ZrNa₂F₆ (P3̄1m) was studied in r2SCAN0, where its calculated minimum direct band gap equals 10.79 eV, its volumetric mass density equals 3.40 g/cm^3 and its signed distance to the hull of all other phases (positive above) equals 17 meV atom⁻¹.

NH₃S₂Cl₂ (P1) was studied in r2SCAN+D4, where its calculated minimum direct band gap equals 3.20 eV.

Within r2SCAN+D4, ZrCl₃ (C2/m) is found to have a calculated minimum direct band gap of 0.79 eV.

CaSnO3 (Pnma) was studied in hybrid DFT (HSE06), where its calculated minimum direct band gap equals 4.29 eV.

CuKO₂ (Cmcm) was studied in r2SCANh, where its calculated minimum direct band gap equals 2.81 eV and its volumetric mass density equals 3.27 g/cm^3.

MnNH₃S (P2₁/m) was studied in DFT (r2SCAN), where its calculated minimum direct band gap equals 2.65 eV.

FeCs₂O₄ (P3̄m1) was studied in r2SCAN+rVV10, where its calculated minimum direct band gap equals 1.91 eV.

Within r2SCAN+rVV10, Bi₂LaO₄Cl (P4/mmm) (spin polarisation off) is found to have a calculated minimum direct band gap of 2.00 eV. When Bi2LaO4Cl (P21/c) is measured, the band gap is 2.79 eV (powder, optical absorption edge).

Within r2SCAN+rVV10, Cu₃Rb₂O₄ (R3̄m) is found to have a calculated minimum direct band gap of 1.94 eV.

Within hybrid DFT (HSE06), Al₂CuCl₇ (P4̄2₁m) is found to have a calculated minimum direct band gap of 4.53 eV.

ZnBaH₄ (P2₁/m) was studied in DFT (r2SCAN), where its calculated minimum direct band gap equals 3.41 eV.

BaMg2Sb2 (P-3m1) was studied in hybrid DFT (HSE06), where its calculated minimum direct band gap equals 2.15 eV.

Within DFT-PBE, CaSO₄ (P4/nbm) is found to have a calculated minimum direct band gap of 5.12 eV.

SnMnO₄ (P2/c) was studied in DFT (r2SCAN), where its calculated minimum direct band gap equals 2.00 eV.

Within hybrid DFT (HSE06), MgYCsTe₂Se (Cmcm) is found to have a calculated minimum direct band gap of 2.59 eV.

Within HSEsol, PdMg₂N₂ (Cmc2₁) is found to have a calculated minimum direct band gap of 2.86 eV, a volumetric mass density of 5.55 g/cm^3 and a signed distance to the hull of all other phases (positive above) of 241 meV atom⁻¹.

Within hybrid DFT (HSE06), Ac2S3 (P-3m1) is found to have a calculated minimum direct band gap of 3.60 eV.

MoBrCl3 (Immm) was studied in HSEsol, where its calculated minimum direct band gap equals 1.18 eV, its volumetric mass density equals 3.56 g/cm^3 and its signed distance to the hull of all other phases (positive above) equals 29 meV atom⁻¹.

Within HSEsol, AlNaPoTe (I2₁2₁2₁) is found to have a calculated minimum direct band gap of 2.35 eV and a volumetric mass density of 4.69 g/cm^3.

MnCoF₆ (P2₁/c) was studied in r2SCAN+U, where its calculated minimum direct band gap equals 2.64 eV.

Within DFT (r2SCAN), CuBiF₆ (C2/m) is found to have a calculated minimum direct band gap of 1.47 eV.

monoclinic GeP was studied in hybrid DFT (HSE06), where its calculated minimum direct band gap equals 1.34 eV. In experiments on GeP (C2/m), the band gap is 0.9 eV.

Within hybrid DFT (HSE06), Mg2Al2Se5 (C2) is found to have a calculated minimum direct band gap of 3.25 eV.

Within hybrid DFT (HSE06), BeCaPF (P4/nmm) is found to have a calculated minimum direct band gap of 2.04 eV.